Simulation summary

Pb3C2Ge [P3m1] was studied in PBEsol, where its cell parameter a equals 3.694 Å, its c lattice constant equals 22.21 Å, its density equals 9.087 g cm⁻³, its average distance from each atom to its closest neighbor equals 2.427 Å, its minimum first-shell distance around Pb equals 2.271 Å and its largest Pb–ligand distance in the first coordination shell equals 3.135 Å.
Within PBE, MoAg [Cmmm] (uniaxial [001] strain of -1%) is found to have a cell parameter a of 3.399 Å, a cell length b of 4.111 Å, a c lattice constant of 4.695 Å, a density of 10.32 g cm⁻³, an average distance from each atom to its closest neighbor of 2.667 Å and a minimum first-shell distance around Mo of 2.667 Å.
paraelectric cesium dihydrogen phosphate ((001)-plane biaxial strain: -1.5%) was studied in PBE, where its cell parameter a equals 4.880 Å, its cell length b equals 6.354 Å, its c lattice constant equals 8.091 Å, its density equals 3.161 g cm⁻³, its average distance from each atom to its closest neighbor equals 1.479 Å and its minimum first-shell distance around O equals 1.028 Å. When CsH2PO4 (P21/m) is measured, a = 7.912, b = 6.383, c = 4.88 Å (X-ray diffraction, on the paper's own axes). When unstrained CsH2PO4 (monoclinic, P21/m) is measured, the density is 3.2 g/cm³.
ordered Ge0.5Si0.5O2 [P-421m] (uniaxial [001] strain of +0.5%) was studied in PBEsol, where its cell parameter a equals 4.298 Å, its c lattice constant equals 5.609 Å, its density equals 5.280 g cm⁻³, its average distance from each atom to its closest neighbor equals 1.799 Å, its minimum first-shell distance around O equals 1.782 Å and its largest O–ligand distance in the first coordination shell equals 1.888 Å.
Within PBEsol, TlGeN2 [P63/mmc] (at 6 GPa) is found to have a cell parameter a of 3.441 Å, a c lattice constant of 11.74 Å, a density of 8.419 g cm⁻³, an average distance from each atom to its closest neighbor of 1.888 Å, a minimum first-shell distance around Tl of 2.315 Å and a largest Tl–ligand distance in the first coordination shell of 2.315 Å.
Within PBEsol, neodymium orthoferrite (NdFeO3) [Pm-3m] (pressure: 10 GPa) (remark: not the ground state) is found to have a cell parameter a of 3.710 Å, a density of 8.066 g cm⁻³, an average distance from each atom to its closest neighbor of 2.009 Å, a minimum first-shell distance around Nd of 2.623 Å, a largest Nd–ligand distance in the first coordination shell of 2.623 Å and a ΔV/V0 of -4.485 %. Experiment gives NdFeO3 (orthorhombic perovskite, Pnma) at ambient pressure a density of 6.97 g/cm³ (X-ray density).
beta1-NiZn was studied in PBE, where its cell parameter a equals 2.713 Å, its c lattice constant equals 3.286 Å, its density equals 8.517 g cm⁻³ and its average distance from each atom to its closest neighbor equals 2.526 Å. Experimentally, it has a = 2.751, c = 3.211 Å (tetragonal).
orthorhombic NiGe [Pnma] (-0.5% uniaxial strain along [001]) was studied in LDA, where its cell parameter a equals 5.242 Å, its cell length b equals 3.435 Å, its c lattice constant equals 5.645 Å, its density equals 8.581 g cm⁻³, its average distance from each atom to its closest neighbor equals 2.297 Å and its minimum first-shell distance around Ge equals 2.297 Å. In experiments on NiGe (Pnma), a = 5.4, b = 3.45, c = 5.85 Å (powder, X-ray diffraction, on the paper's own axes).
HfWTi2O8 [Pmm2] ((001)-plane biaxial strain: -1.5%) was studied in PBEsol, where its cell parameter a equals 3.901 Å, its cell length b equals 6.285 Å, its c lattice constant equals 8.430 Å, its density equals 4.709 g cm⁻³, its average distance from each atom to its closest neighbor equals 1.882 Å and its minimum first-shell distance around Ti equals 1.780 Å.
ScVPSb [P63mc] was studied in PBE, where its cell parameter a equals 3.633 Å, its c lattice constant equals 13.07 Å, its density equals 5.525 g cm⁻³, its average distance from each atom to its closest neighbor equals 2.522 Å, its minimum first-shell distance around P equals 2.384 Å and its largest P–ligand distance in the first coordination shell equals 2.553 Å.
Within PBE, Si2GeO6 [C2] ((010)-plane biaxial strain: -0.8%) is found to have a cell parameter a of 8.735 Å, a cell length b of 5.014 Å, a c lattice constant of 5.528 Å, a density of 3.084 g cm⁻³, an average distance from each atom to its closest neighbor of 1.644 Å and a minimum first-shell distance around O of 1.627 Å.
Within PBEsol, MgNiZn [Imma] (pressure: 12 GPa) is found to have a cell parameter a of 4.757 Å, a cell length b of 4.911 Å, a c lattice constant of 6.587 Å, a density of 6.404 g cm⁻³, an average distance from each atom to its closest neighbor of 2.487 Å and a minimum first-shell distance around Ni of 2.373 Å.
InGaPAs [R3m] was studied in PBE, where its cell parameter a equals 4.137 Å, its c lattice constant equals 40.72 Å, its density equals 4.795 g cm⁻³ and its average distance from each atom to its closest neighbor equals 2.514 Å.
Within r2SCAN, La3Ta2N3O4 [I-4m2] is found to have a cell parameter a of 4.044 Å, a c lattice constant of 20.75 Å, a density of 8.659 g cm⁻³ and an average distance from each atom to its closest neighbor of 2.174 Å.
BaCaF2Cl2 [R-3m] was studied in PBE, where its cell parameter a equals 4.186 Å, its c lattice constant equals 29.54 Å, its density equals 3.182 g cm⁻³, its average distance from each atom to its closest neighbor equals 2.753 Å, its minimum first-shell distance around Ca equals 2.518 Å and its largest Ca–ligand distance in the first coordination shell equals 2.518 Å.
PtPd3Ni2Si3 [Amm2] (uniaxial [100] strain of +2%) was studied in PBEsol, where its cell parameter a equals 3.591 Å, its cell length b equals 10.47 Å, its c lattice constant equals 6.235 Å, its density equals 10.14 g cm⁻³, its average distance from each atom to its closest neighbor equals 2.353 Å and its minimum first-shell distance around Ni equals 2.288 Å.